DFT results

formula & space group & case & lab value & functional & remark & result \\
\hline
aluminum nitride & - & substitutional lead impurity at the aluminum site, doped with 6.25% lead and biaxially strained by +1% in the (0001) plane & undoped AlN (2H, P63mc): band gap = 6.2 eV (direct) & r²SCANh & - & theoretical largest gap near E_F 2.330 eV; theoretical occupied-unoccupied gap 1.004 eV; M_tot per cell 0.999 μ_B; maximum site-projected spin moment 0.190 μ_B \\
rhombohedral ScCdInO4 & #160 & substitutional germanium impurity at the indium site, 1 out of 4 & - & r2SCAN & - & theoretical largest gap near E_F 1.426 eV; theoretical occupied-unoccupied gap 0.000 eV \\
β-cristobalite silica & #122 & - & SiO2 (quartz, P3121): band gap = 9.0 eV (approximate) & LAK & - & theoretical largest gap near E_F 6.009 eV; theoretical occupied-unoccupied gap 6.009 eV \\
Ga2TeSe & - & neutral antisite gallium on the selenium sublattice in a sheet, periodic cell with 36 atoms & - & PBEsol & - & theoretical largest gap near E_F 0.679 eV; theoretical occupied-unoccupied gap 0.000 eV \\
willemite-II silicon nitride & - & - & Si3N4 (amorphous): band gap = 5.0 eV (298 K) & PBE & - & theoretical largest gap near E_F 3.998 eV; theoretical occupied-unoccupied gap 3.998 eV \\
trigonal Zn2SSe & #156 & substitutional magnesium impurity at the zinc site (next to 3 S and 1 Se), 1-in-18 doping, with +3% equibiaxial strain parallel to (0001) & - & HSE06@PBE & - & theoretical largest gap near E_F 2.505 eV; theoretical occupied-unoccupied gap 2.505 eV \\
WMoS4 & P-6m2 & neutral F interstitial, 24-atom cell & undoped WMoS4 (alloy, P63/mmc): band gap = 1.4 eV (photoluminescence at ambient conditions) & PBE & - & theoretical largest gap near E_F 0.758 eV; theoretical occupied-unoccupied gap 0.000 eV \\
alpha-LiH2N & I-4 & C substituting for N, 25% C & - & HSEsol & doubtful & theoretical largest gap near E_F 2.807 eV \\